Crystal & Space group & Case & experimental value & Method & Remark & Result \\
\hline
Hf4Se3S5 & - & sheet & - & PBEsol & - & E$_{vac}$ − E$_{VBM}$ 5.84 eV \\
monoclinic Se$_{8}$Sn$_{2}$TiZr & P2/m & - & - & PBE+D3(BJ) & - & heat of formation -0.73 eV/atom \\
ordered Mg$_{0.5}$Zn$_{0.5}$O & - & film, in (110) orientation,, about 8 Å thick ({100} on the underlying cubic axes), with Hg for the outermost Zn & - & LDA & - & work function φ 3.59 eV \\
orthorhombic FeSc$_{3}$Te$_{2}$Zr$_{3}$ & Amm2 & - & - & PBEsol & - & electronic density of states near the Fermi level (within about 0.4 eV) 1.022 states/eV per atom \\
gold & - & film, in (111) orientation,, about 7 Å thick, with Ni for the outermost Au & - & PBEsol & - & work function φ 4.87 eV \\
orthorhombic osmium diboride & Pmmn & neutral vacant B site, 24-atom cell & - & r2SCAN & - & average outward breathing displacement of the defect's nearest neighbours -0.072 angstrom; displacement d$_{max}$ of the most displaced host atom 0.090 angstrom \\
trigonal C$_{2}$SiTi & P3m1 & (11-20) face, 8.0 Å film & - & r2SCAN & - & E$_{vac}$ − E$_{VBM}$ 4.21 eV \\
trigonal S$_{6}$SnW$_{2}$ & P3m1 & Se on the S site (site 3 of 6), 1 in 24 & - & PET-OMAD-S (machine-learned potential) & doubtful: it includes the strain energy of another functional's geometry & substitution energy 0.33 eV \\
trigonal CdHgMgS$_{3}$ & P3m1 & In on the Hg site, 1 in 4 & - & PBEsol & - & substitution energy -0.23 eV \\
orthorhombic titania & Pnma & - & TiO2 (P42/mnm): volume = 10.38 Å³/atom (diffraction) & PBE & - & volume per atom 17.0 Å³/atom \\
CsCl-type caesium iodide & - & (110) face, 13.2 Å film & bulk CsI (Pm-3m): band gap = 6.2 eV & r2SCAN & - & theoretical smallest direct gap 4.069 eV \\
γ-nickel & - & - & saturation moment per atom = 0.6 μB (bulk) & LDA & - & total magnetic moment per atom 0.61 μB per atom \\
monoclinic C$_{5}$Hf$_{3}$W$_{3}$ & Cm & - & - & PBEsol & - & electronic density of states near the Fermi level (within about 0.4 eV) 0.350 states/eV per atom \\
tetragonal BaO$_{6}$PbSn$_{2}$ & P4/mmm & - & - & PBE & - & volume per atom 14.2 Å³/atom \\
orthorhombic GeSi$_{5}$W$_{3}$ & Fmm2 & Ga on the Si site (next to 3 Ge, 2 Si and 5 W), 1 in 15 & - & PBE & - & substitution energy 0.46 eV \\
In3N2As & P63mc & neutral N vacancy (site 2 of 2), 36-atom cell, from the pure elements & - & PET-MAD-S 1.6 (machine-learned potential) & - & formation enthalpy 1.30 eV \\